{"formula": "LaAgIn5", "sg": "P4/mmm, No. 123", "xc": "hybrid DFT (HSE06)", "energy of formation [eV per atom]": -0.3}
{"formula": "BaCa3H4N4", "sg": "I4mm, No. 107", "xc": "PBEsol+D3", "hole mass (harmonic mean over directions) [m_e]": 0.958}
{"formula": "Pb4SSeTe2", "sg": "R3m, No. 160", "xc": "BLYP", "volume [Å³ per atom]": 34}
{"formula": "In4Ga2N5As", "sg": "P3m1, No. 156", "xc": "hybrid DFT (HSE06)", "remark": "doubtful: it includes the strain energy of another functional's geometry", "energy of formation [eV per atom]": 0.1}
{"formula": "KTaO3", "sg": "Cmmm, No. 65", "xc": "DFT (r2SCAN)", "volume [Å³ per atom]": 13, "experiment": "KTaO3 (Pm-3m): volume 12.69 Å³/atom (298 K, diffraction)"}
{"formula": "Sc2Zr2Au", "sg": "I4/mmm", "xc": "rev-vdW-DF2", "calculated band gap [eV]": 0.0}
{"formula": "Mg3Sc2", "sg": "R-3m, No. 166", "xc": "DFT (r2SCAN)", "remark": "without LO-TO splitting", "top optical phonon [cm⁻¹]": 245}
{"formula": "AuGaTe2", "sg": "P3m1, No. 156", "xc": "SOGGA11", "remark": "doubtful: it includes the strain energy of another functional's geometry", "energy of formation [eV per atom]": 0.0}